First-principles data

Calculations on a rutile TiO₂/SnO₂ (100) superlattice (layers 5 and 1 cation planes thick, unstressed P2 cell, in the ideal rutile frame) with DFT-PBEsol (remark: not checked against measurements; the rutile cell can't hold a distortion that may lower it) yield a cell length a of 4.632 Å, a lattice constant b of 4.623 Å, a c-axis length of 2.987 Å and a V_cell/Z of 31.98 Å^3.

Calculations on rutile TiO2 with 1 Pb for Ti and 1 O vacancy in 12 formula units (lowest arrangement found, stress-free, space group Pm, the ideal rutile cell's axes a ≤ b) with r²SCAN+rVV10 (remark: not checked against measurements; the rutile cell is partly reconstructed; the rutile cell can't hold a distortion that may lower it) yield a cell length a of 4.644 Å, a lattice constant b of 4.644 Å, a c-axis length of 2.960 Å, a V_cell/Z of 31.89 Å^3 and a maximum deviation from 90° of the angles between lattice vectors of 1.7 deg.

With DFT-PBEsol, we obtain for Gd-doped polar orthorhombic Hf₀.₅Zr₀.₅O₂ (Pca2₁) with Gd on 12.5% of cation sites and charge-compensating vacancies on 3.12% of O sites (film orientation (111), 0% biaxial strain, Hf₁₄Zr₁₄Gd₄O₆₂ simulation cell, one quasi-random structure) (remark: not checked against measurements) an a-axis lattice parameter of 5.251 Å, a b of 5.088 Å and a unit-cell parameter c of 5.136 Å.

With r²SCAN+rVV10, we obtain for Zn/Si co-doped rocksalt GaN with 4.17% Zn and 4.17% Si on the cation sites (zero pressure, one Ga₄₄Zn₂Si₂N₄₈ SQS) (remark: not checked against measurements) an a-axis lattice parameter of 4.203 Å.

Calculations on Ce-doped anatase TiO₂ (1 Ce replacing Ti per 8 f.u.) (stress-free, space group Cm, the ideal anatase cell's axes a ≤ b) with DFT-PBEsol (remark: not checked against measurements; functionals give different space groups) yield a cell length a of 3.766 Å, a lattice constant b of 3.846 Å, a c-axis length of 10.077 Å, a V_cell/Z of 36.49 Å^3 and a maximum deviation from 90° of the angles between lattice vectors of 0.1 deg.

With DFT (r2SCAN), we obtain for Sc-doped polar orthorhombic HfO₂ (Pca2₁) with Sc on 12.5% of cation sites and charge-compensating vacancies on 3.12% of O sites (film orientation (111), +2% biaxial strain, Hf₂₈Sc₄O₆₂ simulation cell, one quasi-random structure) (remark: not checked against measurements) an a-axis lattice parameter of 5.261 Å, a b of 5.072 Å and a unit-cell parameter c of 5.109 Å.

Calculations on Al1 Os1 (Pm3̄m, no. 221) with DFT-PBEsol yield an a-axis length of 2.9927 Å. When it is measured, a = 3 Å (CsCl type, 298 K).

Calculations on Al1 Li2 Pd1 (F4̄3m, no. 216) with DFT-PBEsol yield an a-axis length of 6.035 Å. As measured, it has a = 6.033 Å (diffraction).

Calculations on zinc blende AlN co-doped with 4.17% Ca and 4.17% Ti on the cation sites (zero pressure, one Al₄₄Ca₂Ti₂N₄₈ SQS) with DFT (LDA) (remark: not checked against measurements) yield an a-axis lattice parameter of 4.384 Å.

With DFT-PBEsol, we obtain for the polar Pca2₁ phase of ZrO₂ with 6.25 cat.% Gd and 6.25 cat.% Ta (zero pressure, one Zr₂₈Gd₂Ta₂O₆₄ SQS) (remark: not checked against measurements) an a-axis lattice parameter of 5.265 Å, a b of 5.065 Å and a unit-cell parameter c of 5.084 Å.

With r²SCAN+rVV10, we obtain for wurtzite ZnO with 8.33% Ca on the cation sublattice (film orientation (0001), -3% biaxial strain, Zn₄₄Ca₄O₄₈ simulation cell, one quasi-random structure) (remark: not checked against measurements) an a-axis lattice parameter of 3.173 Å and a unit-cell parameter c of 5.387 Å.

Calculations on zinc-blende-type Zn₀.₆₇Mg₀.₃₃O alloyed with Be at a cation fraction of 8.33% (zero pressure, one Zn₂₈Mg₁₆Be₄O₄₈ SQS) with DFT (r2SCAN) (remark: not checked against measurements) yield an a-axis lattice parameter of 4.488 Å.

With r²SCAN+rVV10, we obtain for zinc-blende-type ZnO alloyed with Ca at a cation fraction of 25% (zero pressure, one Zn₃₆Ca₁₂O₄₈ SQS) (remark: not checked against measurements) an a-axis lattice parameter of 4.683 Å.

With DFT-PBEsol, we obtain for TiO₂:Al (rutile, 2 Al_Ti + 1 V_O in 8 f.u.) (lowest-energy configuration found, (001) film under -1% biaxial strain, space group Cm, ideal rutile axes with a ≤ b) (remark: not checked against measurements) a cell length a of 4.503 Å, a lattice constant b of 4.503 Å, a c-axis length of 2.968 Å, a V_cell/Z of 30.08 Å^3 and a maximum deviation from 90° of the angles between lattice vectors of 1.9 deg.

Calculations on hexagonal wurtzite BeO (at the equilibrium lattice parameters) with DFT (LDA) yield an a-axis lattice parameter of 2.665 Å and a unit-cell parameter c of 4.329 Å.

With DFT-PBEsol, we obtain for rock salt Ga0.75Sc0.25N with In on 2.08% of the cation sites (stress-free, one quasi-random Ga35Sc12InN48 cell) (remark: not checked against measurements) an a-axis lattice parameter of 4.302 Å.

With DFT-PBEsol, we obtain for a rutile TiO₂/GeO₂ (001) superlattice ((m, n) = (2, 1) cation layers, stress σ = 0, SG P21/c, ideal rutile basis, a ≤ b) (remark: not checked against measurements) a cell length a of 4.538 Å, a lattice constant b of 4.539 Å, a c-axis length of 2.933 Å, a V_cell/Z of 30.21 Å^3 and a maximum deviation from 90° of the angles between lattice vectors of 0.2 deg.

Calculations on rutile-phase TiO₂ containing 4 Ga in place of Ti and 2 vacant O sites per 8 formula units (most stable of the configurations tested, unstressed P1 structure, axes as in ideal rutile with a ≤ b) with DFT-PBEsol (remark: not checked against measurements; the rutile cell is probably only metastable) yield a cell length a of 4.533 Å, a lattice constant b of 4.605 Å, a c-axis length of 3.005 Å, a V_cell/Z of 31.35 Å^3 and a maximum deviation from 90° of the angles between lattice vectors of 0.6 deg.

With r²SCAN+rVV10, we obtain for wurtzite-type Al₀.₇₅Sc₀.₂₅N doped with magnesium on 4.17% of the cation sites and oxygen on 4.17% of the anion sites (zero pressure, one Al₃₄Sc₁₂Mg₂N₄₆O₂ SQS) (remark: not checked against measurements) an a-axis lattice parameter of 3.227 Å and a unit-cell parameter c of 5.004 Å.

Calculations on rock salt-type GaN:Er (50% of cations) (zero pressure, one Ga₂₄Er₂₄N₄₈ SQS) with DFT-PBEsol (remark: not checked against measurements) yield an a-axis lattice parameter of 4.618 Å.

With DFT (r2SCAN), we obtain for wurtzite BeO with 16.7% Zn on the cation sublattice (zero pressure, one Be₄₀Zn₈O₄₈ SQS) (remark: not checked against measurements) an a-axis lattice parameter of 2.785 Å and a unit-cell parameter c of 4.515 Å.

With DFT-PBEsol, we obtain for wurtzite AlN with 33.3% Gd on the cation sublattice (film orientation (0001), 0% biaxial strain, Al₃₂Gd₁₆N₄₈ simulation cell, one quasi-random structure) (remark: not checked against measurements) an a-axis lattice parameter of 3.354 Å and a unit-cell parameter c of 5.220 Å.

Calculations on Er-doped polar orthorhombic Hf₀.₅Zr₀.₅O₂ (Pca2₁) with Er on 12.5% of cation sites and charge-compensating vacancies on 3.12% of O sites (zero pressure, one Hf₁₄Zr₁₄Er₄O₆₂ SQS) with DFT (r2SCAN) (remark: not checked against measurements) yield an a-axis lattice parameter of 5.270 Å, a b of 5.087 Å and a unit-cell parameter c of 5.136 Å.

With DFT-PBEsol, we obtain for Mg-Ti co-doped h-BN-like AlN (8.33% Mg, 8.33% Ti of cation sites), constrained to be planar (zero pressure, one Al₄₀Mg₄Ti₄N₄₈ SQS) (remark: not checked against measurements) an a-axis lattice parameter of 3.336 Å and a unit-cell parameter c of 4.169 Å.